Q: What does PBEsol give for Hf2Mo3N5 (I4/mmm)?
A: The electronic density of states near the Fermi level (within about 0.2 eV) is 0.463 states/eV per atom.

Task: estimate the r2SCAN result for Co3F8Li4O (Cm) ((100) biaxial strain, ε = -2%).
Answer: computed bandgap energy 1.3 eV

Q: What does PBEsol give for ordered Zn2Ge0.5Si0.5O4 (I-4) (+1.5% uniaxial strain parallel to [001])?
A: The directionally averaged hole effective mass (harmonic mean) is 2.895 mₑ, the E_strained − E_unstrained is 0.481 meV per atom and the uniaxial stress (tension positive) is 1.087 GPa.

In experiments on GaS (hexagonal (lamellar), P63/mmc), the density is 3.86 g/cm³.
Task: estimate the PBE+D3(BJ) result for GaS (P6_3mc).
Answer: mass density 3.886 g/cm3, average nearest-neighbor distance 2.355 Å, a-axis length 3.608 Å, unit-cell parameter c 30.86 Å and mean distance d_avg of the 3 nearest atoms from the S site 2.355 Å

Q: What does PBEsol give for ScInAlN3 (P3m1)?
A: The total (electronic + ionic) dielectric constant is 34.

Task: estimate the PBE result for Nb6V4Pt5 (P42/mnm).
Answer: computed gap between occupied and unoccupied bands at the sampled k-points (may overestimate the band gap, reported as 0 below 0.1 eV) 0.00 eV

Task: estimate the PBE result for γ-CMo (P-6m2).
Answer: minimum optical phonon frequency ω_min at the Γ point (imaginary modes negative) 517.1 cm-1

Q: What does MACE-MPA-0 (machine-learned potential) give for As2SrV2 (P-3m1)?
A: The compression modulus is 62 GPa.

Task: estimate the PBE result for O6PbRu2Sn (P4/mmm).
Answer: electronic density of states near the Fermi level (within about 0.2 eV) 0.958 states/eV per atom

Task: estimate the PET-OMat-S (machine-learned potential) result for GeHfSi3W3 (Pm) (remark: without LO-TO splitting).
Answer: highest Γ-point phonon frequency 450 cm-1

Q: What does PBE give for Au5HgO6Sb (P-31c) (constrained to the Ag5HgSbO6 lattice)?
A: The average nearest-neighbor distance is 2.136 Å and the average distance from the Au site to the atoms in its nearest-neighbour shell is 2.221 Å.

Q: What does PBEsol give for Ge2HfZrO6 (R3m)?
A: The directionally averaged hole effective mass (harmonic mean) is 1.453 mₑ.

Q: What does r²SCAN+D3(BJ) give for AlGa3N3Sb (Pmm2)?
A: The computed bandgap energy is 0.0 eV.

Task: estimate the PET-OMat-S (machine-learned potential) result for As3Ga2In (I-4m2).
Answer: ΔE_f -0.3 eV atom⁻¹

Q: What does r2SCAN give for AlIn2N6Y3 (P4mm) (remark: doubtful: the result may have an error that comes from the set-up or the analysis)?
A: The m_e* is 0.22 mₑ.

Task: estimate the SevenNet-l3i5 (machine-learned potential) result for C2SiTa (P3m1).
Answer: ΔE_f -0.1 eV atom⁻¹

Task: estimate the LDA result for a 2D form of GeSe (uniaxial strain of +2.25% parallel to the shortest primitive vector, no Poisson relaxation).
Answer: E_vac − E_VBM 4.6 eV

As measured, SiYb (Cmcm) has a = 4.19, c = 3.77 Å (on the paper's own axes). As measured, unstrained SiYb (Cmcm) has a density of 8.169 g/cm³ (X-ray).
Task: estimate the r2SCAN result for SiYb (Cmcm) (-0.8% uniaxial strain parallel to [100]).
Answer: a-axis length 4.457 Å, cell length b 10.56 Å, unit-cell parameter c 3.874 Å, mass density 7.326 g/cm3, average nearest-neighbor distance 2.734 Å and minimum first-shell distance around Si 2.425 Å

Task: estimate the MACE-MPA-0+D3(BJ) (machine-learned potential) result for Al2InO6Sc (R3).
Answer: elastic constant C44 98.77 GPa, Poisson's ratio (Voigt–Reuss–Hill average) 0.260, longitudinal acoustic velocity (polycrystalline average) 7.810 km/s, polycrystalline shear wave velocity 4.450 km/s and Debye temperature (elastic) 681.9 K

Q: What does WC give for C4CrMoW2 (Pmm2) (Pmm2-ordered, unlike-pair fraction 67%)?
A: The electronic density of states near the Fermi level (within about 0.4 eV) is 0.239 states/eV per atom and the total energy with respect to the Pmm2 configuration with 44% unlike-atom pairs is -8.124 meV per atom.

Q: What does mBJ give for ordered Ba0.5Ca0.5ZrO3 (P4/mmm)?
A: The computed minimum direct band gap is 4.594 eV.

Q: What does RPBE give for HfTiVN3 (C2/m)?
A: The computed bandgap energy is 0.0 eV.

Q: What does revPBE give for HfO8PbSi2 (Imm2) (under 5 GPa)?
A: The directionally averaged hole effective mass (harmonic mean) is 1.705 mₑ.

Q: What does GLLB-SC give for a 2D form of ordered W0.25Mo0.75O3 (in-plane ε_xx = ε_yy = +2%) (remark: doubtful)?
A: The directionally averaged hole effective mass (harmonic mean) is 1.680 mₑ.

When unstrained FeOCl (Pmmn) is measured, the band gap is 1.9 eV.
Task: estimate the HSE03 result for FeOCl (P2/c) (-1% uniaxial strain along [100]).
Answer: computed bandgap energy 2.7 eV

Task: estimate the WC result for Sr2PbNbO6 (P4/mmm) (on the lattice of Sr2TiNbO6).
Answer: electronic density of states near the Fermi level (within about 0.2 eV) 0.240 states/eV per atom

In experiments on S2W (P63/mmc), the highest zone-centre phonon is 438 cm⁻¹ (at 300 K, by infrared reflectance, on a pressed pellet).
Q: What does optB88-vdW give for S2W (P6_3/mmc) ((0001) biaxial strain, ε = +3.6%) (remark: without LO-TO splitting)?
A: The highest Γ-point phonon frequency is 407 cm-1.

Q: What does MACE-MPA-0 (machine-learned potential) give for Mn2Co4InAl (R-3m)?
A: The V/N is 13 A^3/atom.

Experimentally, unstrained BiFeO3 (R3c) has a volume of 12.46 Å³/atom (298 K, diffraction).
Q: What does rev-vdW-DF2 give for tetragonal BiFeO3 ((001) biaxial strain, ε = +4.5%)?
A: The V/N is 13 A^3/atom.

Task: estimate the r2SCAN result for B6N5P (P-6m2) (under 2 GPa) (remark: doubtful: the gap is so narrow that the bands may be crossed or inverted).
Answer: computed bandgap energy 0.1 eV

Q: What does PBEsol give for AlS8W4 (F-43m)?
A: The ΔE_f is -0.8 eV atom⁻¹.

Task: estimate the SevenNet-l3i5 (machine-learned potential) result for Ti4TaGa4Al (C2/m) (remark: without LO-TO splitting).
Answer: highest Γ-point phonon frequency 311 cm-1